crystal & space group & case & method & remark & result & measured \\
\hline
NbVFe & Imma & under biaxial strain of -2.4% in the (010) plane & MS0 & - & electronic density of states near the Fermi level (within about 0.2 eV) 0.865 states/eV per atom & - \\
CaMgZn$_2$Bi$_2$N$_6$ & P1 & - & hybrid DFT (HSE06) & doubtful: it includes the strain energy of another functional's geometry & mixing energy relative to CaMg$_3$Bi$_2$N$_6$ and CaZn$_3$Bi$_2$N$_6$ in the P1 structure -2.431 meV/atom & - \\
LuScO$_2$ & R$\bar{3}$m & - & SevenNet-l3i5 (machine-learned potential) & without LO-TO splitting & top zone-centre optical mode 567 cm⁻¹ & - \\
ZrPt$_4$Sn & F$\bar{4}$3m & at the lattice parameters of ZrNi$_4$Sn & DFT (r2SCAN) & - & min. optical phonon freq. at Γ (imag. as negative) -120.2 cm⁻¹ & - \\
PtRuNi$_2$Si$_2$ & P4mm & - & DFT (PBEsol) & - & mean atomic volume 12.2 Å^3/atom & - \\
GaAl$_2$PAs$_2$ & I$\bar{4}$m2 & uniaxial strain ε = -1% along [001] & DFT-LDA & - & theoretical minimum direct band gap 1.384 eV & - \\
ordered SnTeSe$_{0.5}$S$_{0.5}$ & Pm & - & AM05 & - & mean atomic volume 29.7 Å^3/atom & - \\
TaTi$_2$Mo$_5$ & I4/mmm & - & DFT (PBEsol) & - & electronic density of states near the Fermi level (within about 0.2 eV) 1.041 states/eV per atom; arithmetic mean of the Voigt and Reuss shear moduli 57.61 GPa; Young's modulus (Voigt–Reuss–Hill average) 159.3 GPa; c$_{11}$ 348.2 GPa; c$_{12}$ 160.2 GPa; c$_{13}$ 166.8 GPa & - \\
AgLiTe & Pnma & - & DFT (PBEsol) & - & electron effective mass m* 0.30 mₑ & - \\
sodium gallate & R$\bar{3}$m & - & hybrid DFT (HSE06) & - & density 4.221 g/cm3; average nearest-neighbour interatomic distance 2.036 Å; cell parameter a 3.020 Å; c-axis length 18.63 Å; average distance from the Na site to its 2 nearest neighbors 2.088 Å & NaGaO2 (β-NaFeO2 type, Pna21): density 3.91 g/cm³ \\
fluorite-type lutetium dihydride & - & - & PET-OMat-S (machine-learned potential) & - & mean atomic volume 10.5 Å^3/atom & volume 10.62 Å³/atom (diffraction) \\
ordered Ta$_{0.25}$Nb$_{0.75}$Ga & Cm & - & DFT (r2SCAN) & - & formation energy from the elements -0.38 eV atom⁻¹ & - \\
magnesium titanate & C2/m & at the lattice parameters of MgSiO$_3$ & optB86b-vdW & - & theoretical energy band gap 3.74 eV & unstrained MgTiO3 (geikielite, R-3): band gap 3.7 eV \\
GeH3Cl & Cmc21 & at 6 GPa & HSE06+D3 & - & mean atomic volume 12.1 Å^3/atom & - \\
ordered Cd$_{0.25}$Zn$_{0.75}$Se$_{0.75}$Te$_{0.25}$ & P3m1 & - & DFT (r2SCAN) & - & electron effective mass m* 0.12 mₑ & - \\
ScCdGaAl & Pmmm & - & DFT (PBEsol) & - & electronic density of states near the Fermi level (within about 0.2 eV) 0.324 states/eV per atom; avg. Fermi velocity v$_F$ 7.560 10⁵ m/s; arithmetic mean of the Voigt and Reuss shear moduli 55.97 GPa; Young's modulus (Voigt–Reuss–Hill average) 137.4 GPa; Poisson's ratio ν$_H$ in the Hill approximation 0.227; aggregate compressional wave velocity V$_P$ 5.197 km/s & - \\